DFT results

CdSnO₃ (R32, no. 155), tin-site antimony, 1 in every 6 substituted by r²SCAN → computed largest energy gap near the Fermi level 0.712 eV, computed energy gap between occupied and unoccupied states 0.000 eV; vs lab value: undoped CdSnO3 (Pnma): optical gap 3.0 eV (at an unstated temperature)
WMo₃S₄Se₄ (Cm, no. 8), neutral selenium vacancy defect (site 2 of 4), 24-site supercell by HSE06@PBE → computed largest energy gap near the Fermi level 0.850 eV, computed energy gap between occupied and unoccupied states 0.850 eV
InGa2AlO6 (R3) by LDA → computed largest energy gap near the Fermi level 2.522 eV, computed energy gap between occupied and unoccupied states 2.522 eV
Cd₆TeS₃Se₂ (Cm, no. 8), neutral selenium vacancy defect (site 2 of 2), 36-site supercell by HSE03 → computed largest energy gap near the Fermi level 1.632 eV, computed energy gap between occupied and unoccupied states 1.632 eV
rutile TiO₂ (P4₂/mnm, no. 136), oxygen-site fluorine, 1 in every 16 substituted by HSE06 → computed largest energy gap near the Fermi level 3.318 eV, computed energy gap between occupied and unoccupied states 0.000 eV; vs lab value: undoped TiO2 (rutile, P42/mnm): band gap 3.03 eV
In₄Ga₃P₆As (Cm, no. 8), neutral phosphorus vacancy defect (site 2 of 6), 28-site supercell by r²SCAN → computed largest energy gap near the Fermi level 0.441 eV, computed energy gap between occupied and unoccupied states 0.000 eV
Ti4PdPt3Ge4 (P-43m) by HSE06 → computed largest energy gap near the Fermi level 1.367 eV, computed energy gap between occupied and unoccupied states 1.367 eV
LaTeCl (P4/nmm, no. 129) by r²SCAN → computed largest energy gap near the Fermi level 0.981 eV, computed energy gap between occupied and unoccupied states 0.981 eV